Compound, Space group, System, Theory, Volume [Å³ per atom], experiment
tetragonal ZrHfGe2O8, I-4, -0.75% biaxial strain in the (001) plane, GGA-PBEsol, 10.2, -
monoclinic Mo2Ta2S5Te3, Cm, -, PBE+D3(BJ), 20.3, -
Mn2Cu2GeSb, Pmm2, +1% biaxial strain in the (100) plane, PET-OMat-S (machine-learned potential), 15.8, -
lautite (CuAsS), -, +2% biaxial strain in the (001) plane, GGA-PBE, 20.4, "unstrained CuAsS (Pnma): volume 19.35 Å³/atom (298 K, diffraction)"